Calculated properties

formula, symmetry, theory, bulk elastic modulus [GPa], expt.
W2AlN, P63/mmc, PBEsol, 271, -
YSi2NbO8, I-4m2, MACE-MPA-0 (machine-learned potential), 183, -
CsO3Cl, R3m, LDA, 26, -
Al4P2AsSb, Pm, PET-OMat-S+D3(BJ) (machine-learned potential), 72, -
K2Na2OCl2, I4/mmm, SevenNet-l3i5 (machine-learned potential), 18, -
MgCd4O5, R3m, MACE-MPA-0 (machine-learned potential), 92, -
beta-GaTe, -, LDA, 30, GaTe (C2/m): bulk modulus 30 GPa (lattice constants under pressure)
Sn2GeSi5, Cmm2, GFN1-xTB (tight binding), 71, -
PtAu, R-3m, PBE, 178, -
Mg2CdZnTe4, P3m1, PET-OMAD-S+D3(BJ) (machine-learned potential), 43, -
Ba2ZrPbO6, P4/mmm, WC, 138, -
Zn2SeTe, P3m1, PBEsol, 63, -